DFT results

We ran PBE on Au₄C₂Ge (R3m) and found that its DOS near EF (about ±0.2 eV) is 0.445 states/eV per atom. When Ti3C2 MXene (P63/mmc) is calculated with PBEsol, the DOS near EF (about ±0.2 eV) is 0.349 states/eV per atom. We ran PBEsol on AlScN₂ (P4/mmm) and found that its mean atomic volume is 9.9 Å3/atom. When GeSe2O6 (P21/c) is calculated with PBEsol (remark: doubtful: it includes the strain energy of another functional's geometry), the enthalpy of formation is -1.08 eV atom⁻¹. When Cu₃Co (P6₃/mmc) is calculated with r²SCAN, the DOS near EF (about ±0.2 eV) is 0.680 states/eV per atom, the degree of spin polarisation around EF is -57.35 % and the largest local magnetic moment (spin contribution) is 1.822 Bohr magnetons. We ran r²SCAN on Ga5AlAs6 (R3) and found that its enthalpy of formation is -0.48 eV atom⁻¹. We ran PET-MAD-S 1.6+D3(BJ) (machine-learned potential) on defect chalcopyrite Al₂CdS₄ (I4̄) (+2% biaxial strain in the (110) plane) and found that its strain energy per atom is 4.965 meV/atom and its ⟨σ∥⟩ (tension positive) is 1.765 GPa. We ran PET-MAD-S 1.6 (machine-learned potential) on Hf6C5 (C2/m) and found that its mean atomic volume is 13.6 Å3/atom. When In2AlAs3 (P3m1) is calculated with PBEsol, the mean atomic volume is 26.4 Å3/atom. We ran PBE on Al₃Ga₂P₅ (I4̄m2) (at 1.5 GPa) and found that its mean atomic volume is 20.5 Å3/atom. We ran PBEsol on LaCuK₂Cl₆ (Fm3̄m) and found that its cell length a is 10.38 Å, its density ρ is 2.931 g/cm³, its mean NN distance is 2.731 Å, its distance from copper to the closest atom in its first coordination shell is 2.462 Å and its longest center-to-vertex distance in the Cu coordination polyhedron is 2.462 Å. We ran HSE06@PBE on W₂Se₃Te (P3m1) (+3% biaxial strain in the (0001) plane) and found that its calculated energy gap is 0.95 eV. We ran MACE-MPA-0 (machine-learned potential) on IrRe₃ (I4/mmm) (-2% biaxial strain in the (001) plane) and found that its mean atomic volume is 14.5 Å3/atom. When rutile CrO2 (P42/mnm) (+1.5% uniaxial strain along [001]) is calculated with SevenNet-0 (machine-learned potential), the mean atomic volume is 10.1 Å3/atom. Experimentally, unstrained CrO2 (P42/mnm) has a volume of 9.50 Å³/atom (diffraction). When LaSr (Cmmm) (on the lattice of SrEu) is calculated with PBEsol+U (remark: doubtful), the DOS near EF (about ±0.4 eV) is 1.930 states/eV per atom. We ran PBEsol on Zr₂HfBa₃O₉ (P4/mmm) and found that its calculated direct band gap is 3.407 eV.